{"compound": "zircon-type VScO4", "space_group": "I4_1/amd", "method": "r²SCANh", "calculated lowest direct bandgap [eV]": 3.93, "density [g/cm^3]": 3.80, "decomposition energy (negative if stable) [meV per atom]": -55, "measured": "optical gap = 3.49 eV (77 K, lowest band of the luminescence excitation spectrum), density = 3600 kg/m³"}
{"compound": "cubic TiSrO3", "method": "HSE06", "calculated lowest direct bandgap [eV]": 3.73, "calculated band gap in the presence of spin-orbit coupling [eV]": 3.34, "measured": "smallest direct gap = 3.75 eV (cubic perovskite), band gap = 3.2 eV (cubic perovskite)"}